[Boltzmann equation in PBEsol] ZnGaPS [R3m], temperature: 300: PBEsol-BTE ⟨κ_lat⟩ at 300 K = 33.54 W/(m K), lattice thermal conductivity along the least conductive direction at 300 K (BTE, PBEsol) = 32.55 W/(m K), ratio of κ_ph in the most conductive direction to that in the least conductive (300 K, Boltzmann equation, PBEsol) = 1.09, PBEsol-BTE average phonon linewidth normalized by frequency at 300 K = 1.23 %, relative contribution of phonon coherences to the lattice thermal conductivity at 300 K (BTE, PBEsol) = 0.29 %
[Boltzmann equation in PBEsol] Ge(TeO3)2 [P21/c, No. 14], temperature: 300: PBEsol-BTE ⟨κ_lat⟩ at 300 K = 5.24 W/(m K), lattice thermal conductivity along the least conductive direction at 300 K (BTE, PBEsol) = 3.03 W/(m K), ratio of κ_ph in the most conductive direction to that in the least conductive (300 K, Boltzmann equation, PBEsol) = 2.80, PBEsol-BTE average phonon linewidth normalized by frequency at 300 K = 1.50 %, relative contribution of phonon coherences to the lattice thermal conductivity at 300 K (BTE, PBEsol) = 4.00 %
[Boltzmann equation in PBEsol] Cu2InGaTe4 [I-4], temperature: 300: PBEsol-BTE ⟨κ_lat⟩ at 300 K = 8.53 W/(m K), lattice thermal conductivity along the least conductive direction at 300 K (BTE, PBEsol) = 8.15 W/(m K), ratio of κ_ph in the most conductive direction to that in the least conductive (300 K, Boltzmann equation, PBEsol) = 1.07, PBEsol-BTE average phonon linewidth normalized by frequency at 300 K = 1.22 %, relative contribution of phonon coherences to the lattice thermal conductivity at 300 K (BTE, PBEsol) = 1.01 %
[Boltzmann equation in PBEsol] ZnBeTe2 [I-42d], temperature: 300: PBEsol-BTE ⟨κ_lat⟩ at 300 K = 16.93 W/(m K), lattice thermal conductivity along the least conductive direction at 300 K (BTE, PBEsol) = 16.03 W/(m K), ratio of κ_ph in the most conductive direction to that in the least conductive (300 K, Boltzmann equation, PBEsol) = 1.08, PBEsol-BTE average phonon linewidth normalized by frequency at 300 K = 0.54 %, relative contribution of phonon coherences to the lattice thermal conductivity at 300 K (BTE, PBEsol) = 0.82 %
[Boltzmann equation in PBEsol] CsPd2O3 [R-3m, No. 166], temperature: 300, grain: 20: PBEsol-BTE ⟨κ_lat⟩ at 300 K = 5.60 W/(m K), lattice thermal conductivity along the least conductive direction at 300 K (BTE, PBEsol) = 1.55 W/(m K), ratio of κ_ph in the most conductive direction to that in the least conductive (300 K, Boltzmann equation, PBEsol) = 4.92, PBEsol-BTE average phonon linewidth normalized by frequency at 300 K = 1.32 %, relative contribution of phonon coherences to the lattice thermal conductivity at 300 K (BTE, PBEsol) = 6.24 %, PBEsol mean LTC in 20 nm grains at 300 K from Boltzmann transport theory = 3.11 W/(m K)
[Boltzmann equation in PBEsol] CuV2O6 (copper(II) metavanadate) [P-1, No. 2], temperature: 300 (remark: without scattering by spins): PBEsol-BTE ⟨κ_lat⟩ at 300 K = 3.28 W/(m K), lattice thermal conductivity along the least conductive direction at 300 K (BTE, PBEsol) = 1.82 W/(m K), ratio of κ_ph in the most conductive direction to that in the least conductive (300 K, Boltzmann equation, PBEsol) = 2.54
[Boltzmann equation in PBEsol] Bi2Mg4O9 [P-3c1, No. 165], temperature: 300, grain: 20: PBEsol-BTE ⟨κ_lat⟩ at 300 K = 7.41 W/(m K), lattice thermal conductivity along the least conductive direction at 300 K (BTE, PBEsol) = 6.90 W/(m K), ratio of κ_ph in the most conductive direction to that in the least conductive (300 K, Boltzmann equation, PBEsol) = 1.22, PBEsol-BTE average phonon linewidth normalized by frequency at 300 K = 1.42 %, relative contribution of phonon coherences to the lattice thermal conductivity at 300 K (BTE, PBEsol) = 5.11 %, PBEsol mean LTC in 20 nm grains at 300 K from Boltzmann transport theory = 2.15 W/(m K)
[Boltzmann equation in PBEsol] Mg2ZnN2 [I4/mmm, No. 139], temperature: 300, grain: 20: PBEsol-BTE ⟨κ_lat⟩ at 300 K = 16.71 W/(m K), lattice thermal conductivity along the least conductive direction at 300 K (BTE, PBEsol) = 15.36 W/(m K), ratio of κ_ph in the most conductive direction to that in the least conductive (300 K, Boltzmann equation, PBEsol) = 1.26, PBEsol-BTE average phonon linewidth normalized by frequency at 300 K = 1.47 %, relative contribution of phonon coherences to the lattice thermal conductivity at 300 K (BTE, PBEsol) = 1.48 %, PBEsol mean LTC in 20 nm grains at 300 K from Boltzmann transport theory = 6.77 W/(m K)
[Boltzmann equation in PBEsol] BeCdSn2P4 [I-4, No. 82], temperature: 300: PBEsol-BTE ⟨κ_lat⟩ at 300 K = 18.07 W/(m K), lattice thermal conductivity along the least conductive direction at 300 K (BTE, PBEsol) = 16.59 W/(m K), ratio of κ_ph in the most conductive direction to that in the least conductive (300 K, Boltzmann equation, PBEsol) = 1.13, PBEsol-BTE average phonon linewidth normalized by frequency at 300 K = 0.64 %, relative contribution of phonon coherences to the lattice thermal conductivity at 300 K (BTE, PBEsol) = 0.32 %
[Boltzmann equation in PBEsol] Zn3BeO4 [I-42m, No. 121], temperature: 300: PBEsol-BTE ⟨κ_lat⟩ at 300 K = 21.96 W/(m K), lattice thermal conductivity along the least conductive direction at 300 K (BTE, PBEsol) = 20.48 W/(m K), ratio of κ_ph in the most conductive direction to that in the least conductive (300 K, Boltzmann equation, PBEsol) = 1.11, PBEsol-BTE average phonon linewidth normalized by frequency at 300 K = 0.92 %, relative contribution of phonon coherences to the lattice thermal conductivity at 300 K (BTE, PBEsol) = 0.87 %
[Boltzmann equation in PBEsol] spinel nickel orthogermanate, temperature: 300, grain: 50 (remark: without scattering by spins): PBEsol-BTE ⟨κ_lat⟩ at 300 K = 31.29 W/(m K), lattice thermal conductivity along the least conductive direction at 300 K (BTE, PBEsol) = 31.29 W/(m K), ratio of κ_ph in the most conductive direction to that in the least conductive (300 K, Boltzmann equation, PBEsol) = 1.00, PBEsol mean LTC in 50 nm grains at 300 K from Boltzmann transport theory = 10.80 W/(m K)
[Boltzmann equation in PBEsol] CdInPS [R3m, No. 160], temperature: 300: PBEsol-BTE ⟨κ_lat⟩ at 300 K = 18.20 W/(m K), lattice thermal conductivity along the least conductive direction at 300 K (BTE, PBEsol) = 17.32 W/(m K), ratio of κ_ph in the most conductive direction to that in the least conductive (300 K, Boltzmann equation, PBEsol) = 1.08, PBEsol-BTE average phonon linewidth normalized by frequency at 300 K = 0.64 %, relative contribution of phonon coherences to the lattice thermal conductivity at 300 K (BTE, PBEsol) = 0.38 %
[Boltzmann equation in PBEsol] Heusler Fe2VAl, temperature: 300 (remark: without scattering by electrons): PBEsol-BTE ⟨κ_lat⟩ at 300 K = 68.74 W/(m K), lattice thermal conductivity along the least conductive direction at 300 K (BTE, PBEsol) = 68.74 W/(m K), ratio of κ_ph in the most conductive direction to that in the least conductive (300 K, Boltzmann equation, PBEsol) = 1.00; vs measured: thermal conductivity = 26 W/(m K) (polycrystal, 300 K, less the electrons' part, laser flash and 3-omega)
[Boltzmann equation in PBEsol] ordered Mg0.25Zn0.75Se [I-42m, No. 121], temperature: 300: PBEsol-BTE ⟨κ_lat⟩ at 300 K = 11.50 W/(m K), lattice thermal conductivity along the least conductive direction at 300 K (BTE, PBEsol) = 11.50 W/(m K), ratio of κ_ph in the most conductive direction to that in the least conductive (300 K, Boltzmann equation, PBEsol) = 1.00, PBEsol-BTE average phonon linewidth normalized by frequency at 300 K = 1.13 %, relative contribution of phonon coherences to the lattice thermal conductivity at 300 K (BTE, PBEsol) = 1.19 %
[Boltzmann equation in PBEsol] CuGaSnSe4 [I-4, No. 82], temperature: 300: PBEsol-BTE ⟨κ_lat⟩ at 300 K = 4.15 W/(m K), lattice thermal conductivity along the least conductive direction at 300 K (BTE, PBEsol) = 4.01 W/(m K), ratio of κ_ph in the most conductive direction to that in the least conductive (300 K, Boltzmann equation, PBEsol) = 1.10, PBEsol-BTE average phonon linewidth normalized by frequency at 300 K = 1.21 %, relative contribution of phonon coherences to the lattice thermal conductivity at 300 K (BTE, PBEsol) = 1.49 %
[Boltzmann equation in PBEsol] ZnBe2Te3 [Cc], temperature: 300: PBEsol-BTE ⟨κ_lat⟩ at 300 K = 18.41 W/(m K), lattice thermal conductivity along the least conductive direction at 300 K (BTE, PBEsol) = 16.88 W/(m K), ratio of κ_ph in the most conductive direction to that in the least conductive (300 K, Boltzmann equation, PBEsol) = 1.17, PBEsol-BTE average phonon linewidth normalized by frequency at 300 K = 0.52 %, relative contribution of phonon coherences to the lattice thermal conductivity at 300 K (BTE, PBEsol) = 0.50 %
[Boltzmann equation in PBEsol] SrTa2O6 (strontium metatantalate) [Pnma, No. 62], temperature: 300: PBEsol-BTE ⟨κ_lat⟩ at 300 K = 4.91 W/(m K), lattice thermal conductivity along the least conductive direction at 300 K (BTE, PBEsol) = 3.41 W/(m K), ratio of κ_ph in the most conductive direction to that in the least conductive (300 K, Boltzmann equation, PBEsol) = 2.27, PBEsol-BTE average phonon linewidth normalized by frequency at 300 K = 2.11 %, relative contribution of phonon coherences to the lattice thermal conductivity at 300 K (BTE, PBEsol) = 10.59 %
[Boltzmann equation in PBEsol] Ga2Sn2S5 [Pna21, No. 33], temperature: 300: PBEsol-BTE ⟨κ_lat⟩ at 300 K = 1.04 W/(m K), lattice thermal conductivity along the least conductive direction at 300 K (BTE, PBEsol) = 0.86 W/(m K), ratio of κ_ph in the most conductive direction to that in the least conductive (300 K, Boltzmann equation, PBEsol) = 1.38, PBEsol-BTE average phonon linewidth normalized by frequency at 300 K = 2.82 %, relative contribution of phonon coherences to the lattice thermal conductivity at 300 K (BTE, PBEsol) = 19.37 %
[Boltzmann equation in PBEsol] BaAgSeF [P4/nmm], temperature: 300: PBEsol-BTE ⟨κ_lat⟩ at 300 K = 1.18 W/(m K), lattice thermal conductivity along the least conductive direction at 300 K (BTE, PBEsol) = 0.79 W/(m K), ratio of κ_ph in the most conductive direction to that in the least conductive (300 K, Boltzmann equation, PBEsol) = 1.72, PBEsol-BTE average phonon linewidth normalized by frequency at 300 K = 7.65 %, relative contribution of phonon coherences to the lattice thermal conductivity at 300 K (BTE, PBEsol) = 10.03 %
[Boltzmann equation in PBEsol] Cu2ZnSiTe4 [I-4], temperature: 300, grain: 50: PBEsol-BTE ⟨κ_lat⟩ at 300 K = 8.85 W/(m K), lattice thermal conductivity along the least conductive direction at 300 K (BTE, PBEsol) = 8.08 W/(m K), ratio of κ_ph in the most conductive direction to that in the least conductive (300 K, Boltzmann equation, PBEsol) = 1.14, PBEsol-BTE average phonon linewidth normalized by frequency at 300 K = 1.10 %, relative contribution of phonon coherences to the lattice thermal conductivity at 300 K (BTE, PBEsol) = 0.97 %, PBEsol mean LTC in 50 nm grains at 300 K from Boltzmann transport theory = 2.96 W/(m K)